Computed values

| compound | symmetry | system | method | remark | result | expt. |
|---|---|---|---|---|---|---|
| ZnSiSe3 | R3c | - | PBE | - | bulk elastic modulus 61 GPa | - |
| Si15C | Amm2 | - | SevenNet-0 (machine-learned potential) | without LO-TO splitting | top zone-centre optical mode 574 1/cm | - |
| Ga6Se5S | Cm | - | PBE+D3(BJ) | - | volumetric mass density 4.883 g/cm3; average nearest-neighbor distance 2.434 Å; unit cell dimension a 15.94 Å; cell length b 3.746 Å; c-axis length 11.71 Å; β (conventional cell) 124.7 deg | - |
| Sn3ReS8 | P-6m2 | on the lattice of Mo3ReS8 | LDA | - | electronic density of states near the Fermi level (within about 0.4 eV) 0.618 states/eV per atom | - |
| Sn2TeS | P4/mmm | on the lattice of Pb2TeS | r2SCAN | - | bulk elastic modulus 35 GPa | - |
| jacutingaite (Pt2HgSe3) | - | - | LDA | - | formation energy from the elements -0.38 eV per atom | - |
| Zr5C2N3 | R-3m | -1.2% biaxial strain in the (0001) plane | SevenNet-l3i5 (machine-learned potential) | - | V/N 12.5 Å3/atom | - |
| HfPtS4 | P3m1 | - | LDA+SOC | - | m_h* (harmonic average over directions) 1.149 mₑ | - |
| delta2-MoN | - | - | WC | - | electronic density of states near the Fermi level (within about 0.2 eV) 0.485 states/eV per atom; mean Fermi speed 6.736 10⁵ m/s | - |
| Zn2HfSnO6 | R3 | - | SevenNet-l3i5+D3(BJ) (machine-learned potential) | - | second-order elastic constant C44 69.04 GPa; Hill-averaged Poisson ratio 0.319; v_L (polycrystal) 5.968 km/s; polycrystalline shear wave velocity 3.078 km/s; Debye temperature derived from elastic moduli 453.1 K | - |
| Hf2ZrSnS8 | P2/m | - | MACE-MPA-0+D3(BJ) (machine-learned potential) | - | lowest zone-centre optic mode frequency (negative when imaginary) 25.69 1/cm | - |
| CoAgAl2 | P4/mmm | spins alternating (110) planes | PBEsol | - | volumetric mass density 6.721 g/cm3; average nearest-neighbor distance 2.543 Å | - |
| Mg2HfSiO6 | Cc | - | MACE-MPA-0 (machine-learned potential) | - | V/N 11.6 Å3/atom | - |
| Ba2SrTi3O9 | P4mm | - | r2SCAN | - | formation energy from the elements -3.42 eV per atom | - |
| delafossite CuScO2 | R-3m | - | PBEsol | - | formation energy from the elements -2.40 eV per atom | - |
| Ga4Cl7 | R-3m | at 4 GPa | r2SCAN | - | m_h* (harmonic average over directions) 2.022 mₑ | - |
| CdHfO3 | Cm | - | B3LYP | - | computed smallest direct gap 4.068 eV | - |
| TaW2Mo2C5 | P3m1 | at 3 GPa | r2SCAN | - | V/N 10.5 Å3/atom | - |
| W2Ag | Cmmm | - | PBE | - | electronic density of states near the Fermi level (within about 0.2 eV) 0.474 states/eV per atom | - |
| Ag5CuBi2 | Pmm2 | - | PET-MAD-S 1.6 (machine-learned potential) | - | bulk elastic modulus 76 GPa | - |
| wurtzite ZnTe | - | +3% biaxial strain in the (0001) plane, other dimensions held | PBE0@PBE | - | computed smallest direct gap 2.637 eV | ZnTe (P63mc): band gap = 2.3 eV (nanostructure, micro-photoluminescence of single nanowires at room temperature) |
| LaSrBi | Imm2 | - | PBEsol | - | formation energy from the elements -0.68 eV per atom | - |
| Ga2SbPAs2 | I-4m2 | on the lattice of Ga2AlPAs2 | PBEsol | - | electronic density of states near the Fermi level (within about 0.2 eV) 0.458 states/eV per atom | - |
| NaLaMn2O6 | P4/mmm | spins alternating (001) planes | PBEsol | - | max. atomic spin moment m_s 2.466 μB; energy referenced to the solution from a ferromagnetic initial guess -148.1 meV per Mn atom | - |
| Ni2MgSn | Fm-3m | - | PBEsol | - | second-order elastic constant C44 88.47 GPa; Hill-averaged Poisson ratio 0.319; v_L (polycrystal) 5.117 km/s; polycrystalline shear wave velocity 2.638 km/s; Debye temperature derived from elastic moduli 363.7 K | - |
| Sn3Si5 | P3m1 | - | GFN1-xTB (tight binding) | without LO-TO splitting | top zone-centre optical mode 485 1/cm | - |
| L12 Pt3Cd | - | - | PBE | doubtful | mean Fermi speed 3.843 10⁵ m/s | - |
| α-NaS | - | - | SevenNet-l3i5 (machine-learned potential) | - | formation energy from the elements -0.85 eV per atom | formation enthalpy = -201.3 kJ/mol, or -1.043 eV/atom (298 K) |
| zinc blende SnC | F-43m | - | PBE | - | bulk elastic modulus 124 GPa | - |
| MgZnO2 | P3m1 | +1.6% biaxial strain in the (0001) plane | PBE | - | computed band gap 1.43 eV | MgZnO2 (alloy, P63mc): band gap = 4.5 eV (film) |
| In2AlP2As | P3m1 | - | r2SCAN | - | m_h* (harmonic average over directions) 0.208 mₑ | - |
| orthorhombic tridymite (SiO2) | C222_1 | - | MACE-MPA-0 (machine-learned potential) | - | modulus of rigidity (Hill average) 30.00 GPa; Young's modulus (Voigt–Reuss–Hill average) 63.85 GPa | SiO2 (amorphous, fused quartz): shear modulus = 31.2 GPa (298 K); SiO2 (amorphous, fused silica): Young's modulus = 72 GPa (fibre) |